Calculated properties

Formula  Space group  Case  Functional  Remark  Result  experiment
Fe4Co4Ni5  I4/m  neutral Fe vacancy, 26-atom cell, from the pure elements  r²SCAN  -  defect formation enthalpy ΔHf 1.90 eV  -
orthorhombic Au2CuNiSn2(001) surface  Immm  12.7 Å film  r²SCAN  -  mean nearest-neighbor separation 2.670 Å; film thickness (nucleus to nucleus) 10.27 Å; shortest nearest-neighbor distance 2.605 Å  -
monoclinic ordered WS1.5Se0.5  P21/m  ultrathin sheet, 1 layer  vdW-DF-cx  doubtful  valence band maximum below the vacuum level 5.84 eV  -
tetragonal AgTi2Zr3  P4/mmm  -  PBEsol+SOC  -  DOS within ~0.4 eV of EF 1.119 states/eV per atom  -
cubic F6HfV  Fm-3m  -  LDA  -  largest local spin magnetic moment μ_spin 2.514 Bohr magnetons  -
trigonal HfSe6Sn2  P-31m  ultrathin sheet, 3 layers  mTASK  -  electron affinity (EA) 5.24 eV  -
Nb3Sb  Pm-3n  neutral Nb vacancy, 32-atom cell  optB88-vdW  doubtful: the average over energy may be far from the value at the Fermi level itself, and can even change the other way  DOS within ~0.4 eV of EF 0.731 states/eV per atom  -
monoclinic As3Ga6P2Sb  Pm  -  optB86b-vdW  -  computed widest DOS gap near the Fermi level EF 0.218 eV; computed ε(lowest unoccupied) − ε(highest occupied) 0.218 eV  -
triclinic Cr2Ni13  P-1  neutral nickel vacancy defect (site 7 of 7), 30-atom cell, Ni-rich  GGA-PBEsol  doubtful: the cells may be in different spin or electronic states, so their differences needn't come from the stated change  defect formation enthalpy ΔHf 1.74 eV  -
orthorhombic Fe2O5Zr  Cmcm  neutral interstitial oxygen, 48-atom cell, from the pure elements  WC  doubtful: it includes the strain energy of another functional's geometry  defect formation enthalpy ΔHf 0.41 eV  -
hexagonal Hf5Si3  P63/mcm  tin-on-silicon substitution, 1 in 18  vdW-DF3-opt1  doubtful: it includes the strain energy of another functional's geometry  substitution energy 1.10 eV  -
trigonal BaSb2O6 (barium antimonate)  P-31m  -  r²SCAN  -  computed bandgap 3.73 eV  -
triclinic AsBi2La6Te3  P-1  neutral tellurium vacancy defect (site 2 of 2), 36-atom cell  GGA-PBEsol  -  DOS within ~0.4 eV of EF 0.528 states/eV per atom  -
orthorhombic ordered Ge0.5Si0.5O2(010) surface  Cmmm  15.3 Å film  HSE06  -  valence band maximum below the vacuum level 8.87 eV  -
orthorhombic Se3TaTl(010) surface  Pnma  5.4 Å film  HSE12  -  computed bandgap 2.00 eV  -
monoclinic Ag2Li3Lu  C2/m  -  r²SCAN  -  DOS within ~0.4 eV of EF 0.497 states/eV per atom  -
tetragonal GaNaTe2  I-42d  iodine-on-tellurium substitution, 1 in 16  LDA  doubtful: it includes the strain energy of another functional's geometry  substitution energy 0.03 eV  -
orthorhombic ordered In0.375Ga0.625P0.875As0.125  Pmm2  neutral indium on the phosphorus site (site 1 of 7), 32-atom cell  r²SCAN  -  average outward relaxation of the first-neighbor shell around the defect 0.194 Å; maximum displacement of a host atom from its unrelaxed position 0.202 Å  -
VCl3  C2/m  sheet, 1 layer  PBEsol+DMFT  -  computed bandgap 0.51 eV  VCl3 (R-3): band gap = 2.08 eV (film, 1 layer, 4.3 K, scanning tunnelling spectroscopy)
orthorhombic Mg6Sc5Zr3  Amm2  -  PET-MAD-S 1.6 (machine-learned potential)  -  compression modulus 51 GPa  -
gamma-CuTi-type AgTi  -  cadmium-on-titanium substitution, 1 in 16  r²SCAN  -  length of lattice vector a 2.891 Å; lattice constant c 8.247 Å; average distance from the dopant site to its 12 nearest neighbors 2.897 Å; lattice volume change on a per-atom basis 0.598 %  -
tetragonal Hf2Pd9Zr  P4/mmm  neutral zirconium on the hafnium site, 24-atom cell  HSE06  doubtful: the average over energy may be far from the value at the Fermi level itself, and can even change the other way  DOS within ~0.4 eV of EF 0.419 states/eV per atom  -
orthorhombic calcium metaplumbate(001) surface  -  8.5 Å film  MACE-MPA-0 (machine-learned potential)  -  surface formation energy 0.89 J/m2  -
hexagonal CN3Ta4(11-20) surface  P-6m2  5.9 Å film  HSE06  -  computed bandgap 0.00 eV  -
Ruddlesden-Popper Ba2O4Zr  -  tin-on-zirconium substitution, 1 in 5  MACE-MPA-0+D3(BJ) (machine-learned potential)  -  substitution energy 4.64 eV  -
orthorhombic ordered Cs2Ba0.5Ca0.5Cl2I0.5Br1.5  Amm2  -  MACE-MPA-0 (machine-learned potential)  -  mean atomic volume 43.7 Å³/atom  -
rhombohedral Co2CuSc4  R-3m  -  HSE06  -  computed bandgap 0.00 eV  -
monoclinic S5Te2Zn7  Cm  -  HSE06  doubtful: it includes the strain energy of another functional's geometry  ΔHf -0.83 eV per atom  -
tetragonal Mg3Pd4Ta(110) surface  P4/mmm  4.1 Å film  GGA-PBEsol  -  surface formation energy 1.61 J/m2  -
orthorhombic MgNb2S4(001) surface  Pnnm  5.0 Å film  r2SCAN+rVV10  -  electron affinity (EA) 4.59 eV  -
tetragonal Bi2InY(110) surface  P4/mmm  8.8 Å film  LDA  -  E_vac − EF 4.04 eV  -
Nb2Pd  I4/mcm  (101) surface, 9.9 Å film  r²SCAN  -  DOS within ~0.2 eV of EF 1.131 states/eV per atom  -